{"formula": "monoclinic PtPdNi2Si4", "sg": "Pm, #6", "xc": "DFT (PBE)", "a-axis length [Å]": 5.419, "cell length b [Å]": 3.462, "lattice parameter c [Å]": 5.885}
{"formula": "orthorhombic CrWCN", "sg": "Pmm2, #25", "xc": "r2SCAN meta-GGA", "a-axis length [Å]": 2.739, "cell length b [Å]": 2.806, "lattice parameter c [Å]": 4.830}
{"formula": "D022 niobium trialuminide", "case": "Zn atom occupying an Al lattice site (site 2 of 2), 1 in 27", "xc": "r2SCAN meta-GGA", "a-axis length [Å]": 3.822, "lattice parameter c [Å]": 8.595, "mean distance between the dopant and its 12 nearest neighbours [Å]": 2.804, "relative change in volume per atom [%]": -0.092}
{"formula": "trigonal Co2Pd", "sg": "P-3m1, #164", "case": "Ga atom occupying a Co lattice site, under -1% of biaxial strain in the (0001) plane ({111} on the underlying cubic axes), 25% Ga", "xc": "DFT (PBEsol)", "a-axis length [Å]": 2.562, "lattice parameter c [Å]": 6.307, "mean distance between the dopant and its 12 nearest neighbours [Å]": 2.565, "relative change in volume per atom [%]": 0.994}
{"formula": "rutile TiO2", "sg": "P42/mnm", "case": "Ga substituting for Ti, 1 in 8", "xc": "DFT-LDA", "a-axis length [Å]": 4.544, "lattice parameter c [Å]": 2.922, "mean distance between the dopant and its 6 nearest neighbours [Å]": 1.961, "relative change in volume per atom [%]": -0.009}
{"formula": "tetragonal tungsten digermanide", "sg": "I4/mmm, #139", "case": "Nb atom occupying a W lattice site, 1 in 9", "xc": "DFT (PBEsol)", "a-axis length [Å]": 3.312, "lattice parameter c [Å]": 8.218, "mean distance between the dopant and its 10 nearest neighbours [Å]": 2.720, "relative change in volume per atom [%]": 0.605}
{"formula": "Cd5Zn3S4Se4", "sg": "Cm", "case": "Ga substituting for Cd (site 1 of 5), 20% Ga", "xc": "r2SCAN meta-GGA", "a-axis length [Å]": 26.57, "cell length b [Å]": 4.239, "lattice parameter c [Å]": 6.978, "mean distance between the dopant and its 4 nearest neighbours [Å]": 2.428, "relative change in volume per atom [%]": -1.109}
{"formula": "TaNbN2", "sg": "P-6m2", "case": "Hf substituting for Nb, 1 in 9", "xc": "DFT (PBE)", "a-axis length [Å]": 2.962, "lattice parameter c [Å]": 5.785, "mean distance between the dopant and its 6 nearest neighbours [Å]": 2.265, "relative change in volume per atom [%]": 0.469}
{"formula": "CsCl-type CsH", "sg": "Pm-3m", "xc": "DFT (PBE)", "a-axis length [Å]": 3.850, "ρ [g/cc]": 3.897, "nearest-neighbor distance averaged over all atoms [Å]": 3.334, "minimum atomic pair distance r_min [Å]": 3.334, "experimental value": "a = 3.82 Å (powder, 100 K); CsH (cubic, Fm-3m): density 3.42 g/cm³ (298 K)"}
{"formula": "tetragonal PtNiGe", "sg": "I-4m2, #119", "case": "Zn atom occupying a Ni lattice site, 20% Zn", "xc": "DFT (PBE)", "a-axis length [Å]": 3.794, "lattice parameter c [Å]": 6.598, "mean distance between the dopant and its 8 nearest neighbours [Å]": 2.648, "relative change in volume per atom [%]": 2.220}
{"formula": "trigonal ZrTa5C6", "sg": "P-3m1, #164", "case": "S atom occupying a C lattice site (site 1 of 3), 1 in 24", "xc": "r2SCAN meta-GGA", "a-axis length [Å]": 3.199, "lattice parameter c [Å]": 15.71, "mean distance between the dopant and its 6 nearest neighbours [Å]": 2.463, "relative change in volume per atom [%]": 1.886}
{"formula": "Cd2ZnS3", "sg": "P3m1", "xc": "DFT (PBE)", "a-axis length [Å]": 4.063, "lattice parameter c [Å]": 10.04}
{"formula": "rhombohedral ordered Cd0.4Zn0.6Se0.4Te0.6", "sg": "R3m, #160", "xc": "DFT (PBE)", "a-axis length [Å]": 4.371, "lattice parameter c [Å]": 53.75}
{"formula": "rhombohedral Ba4HfO6", "sg": "R-3c, #167", "xc": "DFT (PBEsol)", "a-axis length [Å]": 10.32, "lattice parameter c [Å]": 12.85, "ρ [g/cc]": 6.924, "nearest-neighbor distance averaged over all atoms [Å]": 2.348, "average distance d_avg from Hf to the 6 nearest atoms [Å]": 2.116}
{"formula": "trigonal PtCuAl3", "sg": "P3m1, #156", "xc": "DFT (PBEsol)", "a-axis length [Å]": 4.198, "lattice parameter c [Å]": 5.029}
{"formula": "monoclinic ordered Ga0.875Al0.125As", "sg": "Cm, #8", "case": "Ge atom occupying an As lattice site (site 6 of 6), 6.25% Ge", "xc": "DFT (PBE)", "a-axis length [Å]": 14.09, "cell length b [Å]": 8.152, "lattice parameter c [Å]": 7.082, "mean distance between the dopant and its 4 nearest neighbours [Å]": 2.473, "relative change in volume per atom [%]": 0.235}
{"formula": "ScTaO4", "sg": "Pc", "xc": "DFT (PBEsol)", "a-axis length [Å]": 5.011, "cell length b [Å]": 5.073, "lattice parameter c [Å]": 5.141}
{"formula": "hexagonal ordered MoS1.5Se0.5", "sg": "P-6m2, #187", "xc": "PBE+D3(BJ)", "a-axis length [Å]": 3.179, "lattice parameter c [Å]": 24.47}
{"formula": "orthorhombic ordered Ta0.4Nb0.6N", "sg": "Amm2, #38", "case": "C atom occupying a N lattice site (site 1 of 3), 20% C", "xc": "DFT (PBE)", "a-axis length [Å]": 2.879, "cell length b [Å]": 14.88, "lattice parameter c [Å]": 5.157, "mean distance between the dopant and its 6 nearest neighbours [Å]": 2.240, "relative change in volume per atom [%]": 0.956}
{"formula": "cubic Ti6Pt7Al16", "sg": "Fm-3m, #225", "case": "Cd atom occupying an Al lattice site (12-fold site), 1 in 16", "xc": "DFT (PBE)", "a-axis length [Å]": 12.31, "mean distance between the dopant and its 12 nearest neighbours [Å]": 2.852, "relative change in volume per atom [%]": 1.782}
{"formula": "trigonal Pt3SSe5", "sg": "P3m1, #156", "xc": "PBE+D3(BJ)", "a-axis length [Å]": 3.740, "lattice parameter c [Å]": 14.35}
{"formula": "rhombohedral RbLuSe2", "sg": "R-3m, #166", "case": "K atom occupying a Rb lattice site, 1 in 7", "xc": "DFT (PBE)", "a-axis length [Å]": 4.161, "lattice parameter c [Å]": 23.82, "mean distance between the dopant and its 6 nearest neighbours [Å]": 3.404, "relative change in volume per atom [%]": -0.671}
{"formula": "orthorhombic Mg2ZnO3", "sg": "Pmmm, #47", "xc": "DFT (PBEsol)", "a-axis length [Å]": 2.996, "cell length b [Å]": 4.229, "lattice parameter c [Å]": 8.978}
{"formula": "trigonal Ge7Si5", "sg": "P3m1, #156", "case": "Sb atom occupying a Si lattice site (site 4 of 5), 1 in 15", "xc": "r2SCAN meta-GGA", "a-axis length [Å]": 3.950, "lattice parameter c [Å]": 19.50, "mean distance between the dopant and its 4 nearest neighbours [Å]": 2.626, "relative change in volume per atom [%]": 1.928}